formula, space group, system, lab value, theory, remark, result
cubic PtCuNi, F-43m, -, -, GGA-PBEsol, -, lowest optical phonon at the zone centre (negative if imaginary) 149.5 cm⁻¹
trigonal TiSi7C8, P3m1, biaxially strained by -1.5% in the (0001) plane, -, GFN1-xTB (tight binding), -, volume 11.0 Å³ per atom
Y2ScGaN4, P2/m, -, -, HSE03, -, calculated band gap 1.33 eV
anti-Ruddlesden–Popper Ca4As2O, I4/mmm, -, -, GGA-PBEsol, -, bulk modulus 62 GPa
YCoCu, Imma, -, -, GGA-PBE, -, calculated band gap 0.00 eV
AgAl, P-6m2, +2% biaxial strain in the (0001) plane, -, GGA-PBEsol, -, "density of states within about 0.2 eV of the Fermi level 0.262 states/eV per atom; mean Fermi velocity 9.561 10⁵ m/s; energy relative to the unstrained cell 5.174 meV/atom; mean in-plane stress, positive in tension 2.570 GPa"
orthorhombic Li3GeC2, Imm2, -, -, PET-MAD-S 1.6 (machine-learned potential), -, formation energy 0.27 eV per atom
orthorhombic NbW2MoSi8, Cmmm, biaxially strained by -1.5% in the (100) plane, -, r²SCAN, -, "energy relative to the unstrained cell 11.43 meV/atom; mean in-plane stress, positive in tension -9.180 GPa"
Al3P2As, P3m1, +1.12% shear strain between [11-20] and [1-100], -, GGA-PBEsol, doubtful, electron effective mass 0.32 electron masses
orthorhombic TaMoGeSi3, Amm2, -, -, r²SCAN, -, density of states within about 0.2 eV of the Fermi level 0.248 states/eV per atom
monoclinic Ag, C2/m, -, "Ag (Fm-3m): band gap = 0 eV (a metal, no gap)", WC, -, calculated band gap 0.00 eV
HgCd3S3Se, P3m1, -, -, r²SCAN, -, shear modulus (Hill average) 16.04 GPa; Young's modulus (Hill average) 44.09 GPa; elastic constant C11 81.88 GPa; elastic constant C12 51.08 GPa; elastic constant C13 42.67 GPa
trigonal VMnAlC, P3m1, "P3m1-ordered, unlike-pair fraction 33%", -, MACE-MPA-0 (machine-learned potential), -, formation energy -0.35 eV per atom
hexagonal CuGa2SnN4, P-6m2, -, -, GGA-PBEsol, -, density of states within about 0.2 eV of the Fermi level 0.212 states/eV per atom
forsterite (Mg2SiO4), Pnma, -, "band gap = 8.8 eV (forsterite, olivine, approximate)", HSE06@PBE, -, calculated band gap 6.74 eV
monoclinic GeC3O8, C2, biaxially strained by +4.5% in the (001) plane, -, r²SCAN, -, electron effective mass 0.86 electron masses
trigonal Ga2AlAs3, P3m1, biaxially strained by -1.6% in the (10-10) plane, -, HSE, -, calculated smallest direct gap 1.408 eV
RhNi2Cu2, I4/mmm, -, -, vdW-DF-C09, -, density of states within about 0.2 eV of the Fermi level 1.440 states/eV per atom; spin polarisation near the Fermi level -51.13 %; largest spin moment on one atom 0.517 μB
monoclinic KLiH2O2, Pm, biaxially strained by -1% in the (100) plane, -, PBE+D3, -, calculated band gap 3.04 eV
rhombohedral KTaO3, R-3, -, "KTaO3 (cubic perovskite, Pm-3m): density = 7.022 g/cm³ (calculated from crystal structure)", GGA-PBE, -, density 5.644 g/cm³; mean distance to the nearest neighbour 2.095 Å; lattice constant a 5.494 Å; lattice constant c 18.10 Å; mean distance from the K site to its 6 nearest neighbours 2.770 Å
trigonal Ge2SbGaTe5, P3m1, biaxially strained by -2.4% in the (0001) plane, -, LAK, doubtful, density of states within about 0.2 eV of the Fermi level 0.320 states/eV per atom
trigonal ordered Mg0.5Zn0.5Te, P3m1, biaxially strained by -0.8% in the (0001) plane, -, PBE+D3(BJ), -, "energy relative to the unstrained cell 1.237 meV/atom; mean in-plane stress, positive in tension -0.658 GPa"
monoclinic Mo4S6SeTe, Pm, at 4 GPa, -, PBE+D3(BJ), -, lattice constant a 5.478 Å; lattice constant b 3.168 Å; lattice constant c 11.95 Å; density 6.268 g/cm³; mean distance to the nearest neighbour 2.423 Å; shortest distance from Mo to its first shell of neighbours 2.377 Å
trigonal WMoS3Te, P3m1, -, -, PET-OMat-S (machine-learned potential), doubtful: it includes the strain energy of another functional's geometry, formation energy -0.64 eV per atom
rhombohedral Cu2Ni3SbO8, R-3m, -, -, GGA-PBEsol, -, density of states within about 0.4 eV of the Fermi level 0.488 states/eV per atom; spin polarisation near the Fermi level 71.63 %; largest spin moment on one atom 0.869 μB
wurtzite GaN, P63mc, +1.2% uniaxial strain along [1-100], unstrained GaN (P63mc): volume = 11.52 Å³/atom (diffraction), GGA-PBEsol, -, volume 11.4 Å³ per atom
AuGaTe2, I4/mcm, -, -, GGA-PBE, -, volume 25.3 Å³ per atom
tetragonal RbNbO3, P4mm, -, -, PET-MAD-S 1.6 (machine-learned potential), without LO-TO splitting, highest zone-center phonon 831 cm⁻¹
Heusler NbRu2Al, -, -, -, AM05, -, formation energy -0.63 eV per atom
hexagonal CuHg4P3, P-6m2, at 1 GPa, -, GGA-PBEsol, -, density of states within about 0.2 eV of the Fermi level 0.360 states/eV per atom
monoclinic ordered Ge0.75Si0.25O2, C2/m, under uniaxial strain of +0.75% in the [100] direction, -, GGA-PBEsol, -, "hole mass (harmonic mean over directions) 1.293 m_e; energy relative to the unstrained cell 0.320 meV/atom; uniaxial stress, positive in tension 1.577 GPa"
GeC, R-3m, at 4.5 GPa, -, GLLB-SC, -, electron effective mass 0.33 electron masses